optB88-vdW predicts that Sc2SbBi (R-3m) has a density of states within about 0.2 eV of the Fermi level of 0.191 states/eV per atom and a mean Fermi velocity of 6.119 10⁵ m/s.

revTPSS predicts that Zr3Ga (Pm-3m) has an energy of formation of -0.4 eV per atom.

GGA-PBEsol gives KYIn2Cl6 (R3) (remark: doubtful) a mean electron mass of 1.08 electron masses.

GGA-PBEsol predicts that NbGaBa2O6 (P4/mmm) (-2.4% uniaxial strain along [100]) has an energy relative to the unstrained cell of 6.492 meV/atom and a uniaxial stress, positive in tension of -6.833 GPa.

GGA-PBEsol gives CoCu2Ba2O2Se2 (I4/mmm) a volume of 18 Å³ per atom.

GGA-PBEsol gives NiCoSi2 (P2_1/m) an energy of formation of -0.6 eV per atom.

HSE gives A15 Nb3Si (Pm-3n) (-2.25% biaxial strain in the (001) plane) a density of states within about 0.2 eV of the Fermi level of 0.676 states/eV per atom.

MN12-SX predicts that Ba2Sc2O5 (P4/mmm) has a calculated smallest direct gap of 2.539 eV.

HSE predicts that SrCrFeP2 (I-4m2) (remark: doubtful) has a bulk modulus of 45 GPa.

GGA-PBEsol gives antiperovskite Co4N (at 8 GPa) a density of states within about 0.2 eV of the Fermi level of 1.329 states/eV per atom, a spin polarisation near the Fermi level of -76.58 % and a largest spin moment on one atom of 1.883 μB. As measured, Co4N (Pm-3m) has an ordered moment of 1.48 μB (film, for Co, 300 K, XMCD).

HSE gives La3BiSe2 (P-3m1) (at 0.5 GPa) a density of states within about 0.2 eV of the Fermi level of 0.361 states/eV per atom.

GLLB-SC predicts that CSe2 (P4_2/mnm) (at 1 GPa) has a calculated smallest direct gap of 3.079 eV.

mBEEF gives Ni3In (P63/mmc) (remark: doubtful) a volume of 13 Å³ per atom.

HSE06+D3(BJ) predicts that Hf3TiS4Se4 (P-3m1) has a calculated smallest direct gap of 0.800 eV.

GGA-PBEsol gives PbCsI3 (Cmcm) (-0.8% biaxial strain in the (001) plane) a median energy of the optical transitions of 4.486 eV, an energy relative to the unstrained cell of 0.432 meV/atom and a mean in-plane stress, positive in tension of -0.191 GPa.

HSEsol predicts that GeTiO3 (P4mm) (at 16 GPa) has a calculated smallest direct gap of 3.416 eV and a hole mass (harmonic mean over directions) of 0.499 m_e.

HISS+SOC predicts that PbCdNaSb (F-43m) has a calculated band gap of 0.0 eV.

HSE predicts that CuSrBr4 (I4/mcm) has a largest spin moment on one atom of 0.551 μB.

r²SCAN predicts that Mo2V3NbSi2 (Pmm2) (+0.5% uniaxial strain along [010]) has a longest distance from Mo to its first shell of neighbours of 2.948 Å and a mean transverse strain of -0.117 %.

r²SCAN gives Ga2ZnAg2S5 (Cm) (on the lattice of Ag2ZnIn2S5) a mean distance to the nearest neighbour of 2.392 Å and a mean distance from the Ga site to its 4 nearest neighbours of 2.368 Å.

rVV10 predicts that C8H16N2O8S2 (P-1) (-1.5% uniaxial strain along [001]) (remark: doubtful: the cell isn't fully relaxed) has a hole mass (harmonic mean over directions) of 7.945 m_e, an energy relative to the unstrained cell of 0.114 meV/atom and a uniaxial stress, positive in tension of -0.215 GPa.

GAM predicts that Pb2SeTe (Fd-3m) has an energy of formation of -0.4 eV per atom.

PET-MAD-S 1.6+D3(BJ) (machine-learned potential) gives C6H5FN2 (P-1) a volume of 10 Å³ per atom.

WC gives KNbO3 (Amm2) (+3% shear strain between [001] and [100]) (remark: doubtful) a hole mass (harmonic mean over directions) of 1.606 m_e.

r²SCAN gives In2CaSb (P4/mmm) a volume of 27 Å³ per atom.

optB88-vdW predicts that Ga3Hf5 (P6_3/mcm) (+1.6% biaxial strain in the (0001) plane, other dimensions held) has a density of states within about 0.4 eV of the Fermi level of 0.782 states/eV per atom.

r²SCAN predicts that Ag3Ca4Ge (R-3m) (-1.6% uniaxial strain along [11-20]) has a calculated band gap of 0.0 eV.

GGA-PBEsol predicts that GaZnCu2Te4 (Aem2) has a calculated band gap of 0.0 eV.

r²SCAN gives CuGeO3 (P2_1/c) (+3% biaxial strain in the (001) plane) a density of states within about 0.4 eV of the Fermi level of 0.474 states/eV per atom, an energy relative to the unstrained cell of 12.37 meV/atom and a mean in-plane stress, positive in tension of 6.108 GPa.

r²SCAN gives Ni2UGe2 (I4/mmm) (remark: doubtful) a volume of 16 Å³ per atom. Measurements on it find a volume of 15.96 Å³/atom (diffraction).

HSE gives TiBr2Cl (Ama2) a density of states within about 0.2 eV of the Fermi level of 0.093 states/eV per atom, a spin polarisation near the Fermi level of 2.05 % and a largest spin moment on one atom of 0.139 μB.

r²SCAN gives CdSnO2 (I-42d) a density of states within about 0.2 eV of the Fermi level of 0.122 states/eV per atom.